Simulation summary

| Crystal | Symmetry | System | Theory | Remark | Result | measured |
|---|---|---|---|---|---|---|
| WVS4 | P-6m2 | - | PBE+D3(BJ) | - | magnetic moment per atom 0.12 μB per atom | - |
| ZrPtGe | F-43m | - | SCAN | - | mean atomic volume 19.1 Å³ per atom | ZrPtGe (Pnma): volume 16.91 Å³/atom (295 K, diffraction) |
| MnNiAl | P63/mmc | -1% uniaxial strain along [1-100] | DFT (PBE) | - | average strain perpendicular to the loading direction 0.269 % | - |
| In2SiF6 | Fm-3m | - | DFT (r2SCAN) | - | lowest optical phonon frequency at Γ (imaginary shown as negative) 33.13 cm⁻¹; average ε∞ 2.858; orientationally averaged refractive index in the long-wavelength limit 1.691; birefringence n∥ − n⊥ relative to the optic axis 0.000 | - |
| HfSnO4 | Cmmm | +0.8% biaxial strain in the (001) plane | DFT (PBEsol) | - | largest Sn–ligand distance in the first coordination shell 2.089 Å; strain perpendicular to the (001) plane -0.506 % | - |
| Mn2CoNiGe2 | P-6m2 | - | DFT (PBEsol) | - | ΔHf -0.23 eV/atom | - |
| Ga4B3P7 | Cm | - | GLLB-SC | - | hole effective mass (harmonic mean over directions) 0.284 mₑ | - |
| Sr2CoSbO6 | C2/m | - | DFT (r2SCAN) | - | maximum spin magnetic moment on a single atom 3.020 μB | - |
| AuAlTeSe | Pmm2 | at 4 GPa | vdW-DF-C09 | - | mean atomic volume 22.3 Å³ per atom | - |
| TiCo | Pm-3m | -4.5% biaxial strain in the (001) plane | DFT (PBEsol) | doubtful | mean density of states in a window of roughly ±0.2 eV centred on EF 1.287 states/eV per atom; average electron speed at the Fermi level 2.956 10⁵ m/s; strain energy 20.49 meV/atom; average of the two in-plane principal stresses (tension taken as positive) -4.899 GPa | - |
| V2TaMoO8 | Cmmm | - | SevenNet-0 (machine-learned potential) | - | bulk elastic modulus 184 GPa | - |
| Sn2GeSiO8 | P3m1 | - | AM05 | - | calculated band gap Eg 1.79 eV | - |